First-principles data

PET-OMat-S (machine-learned potential) gives Fe2Cu4Al5In3 (C2, No. 5) a V/N of 15.8 Å^3/atom.

SevenNet-l3i5 (machine-learned potential) predicts that Sc2Te3 (R-3) has a V/N of 30.5 Å^3/atom. In the lab, Sc2Te3 (Fddd) shows a volume of 29.41 Å³/atom (298 K, diffraction).

DFT-PBEsol gives Cd3ZnS2Se2 (Amm2, No. 38) a V/N of 21.2 Å^3/atom.

DFT-r2SCAN predicts that Ti4AuC2Sb (P-6m2, No. 187) has a V/N of 14.4 Å^3/atom.

DFT-r2SCAN gives CaAu5Ga (I-4m2, No. 119) a V/N of 19.2 Å^3/atom.

rev-vdW-DF2 predicts that GeBiTe3 (P-31m, No. 162) has a V/N of 34.0 Å^3/atom.

DFT (LDA) predicts that YGaI4 (C2/m) has a V/N of 36.5 Å^3/atom.

SOGGA gives Ba2CuNi3P8 (P-4m2) a V/N of 17.2 Å^3/atom.

SevenNet-0 (machine-learned potential) predicts that Y4Sc3GaC4O4 (Pm) has a V/N of 15.3 Å^3/atom.

PET-OMat-S (machine-learned potential) predicts that MoIr2 (Cmcm, No. 63) has a V/N of 14.8 Å^3/atom.

DFT (LDA) predicts that Sr2AsCl (R-3m, No. 166) has a V/N of 28.9 Å^3/atom.

PET-OMat-S (machine-learned potential) gives GaP (P4_2/mnm, No. 136) a V/N of 22.0 Å^3/atom. Measurements on GaP (F-43m) find a volume of 20.24 Å³/atom (diffraction).